Formula	Symmetry	System	experiment	Functional	Volume [Å³ per atom]
Zr₂Cr₃Ir	R-3m, No. 166	-	-	mBEEF	15
wurtzite ZnS	P63mc	at 6 GPa	ZnS (P63mc) at ambient pressure: volume 19.81 Å³/atom (diffraction)	r2SCAN meta-GGA	18
CaAuPtGe₂	I-4m2, No. 119	-	-	optB86b-vdW	20
SrAuCuSi₂	I-4m2, No. 119	-	-	optB88-vdW	19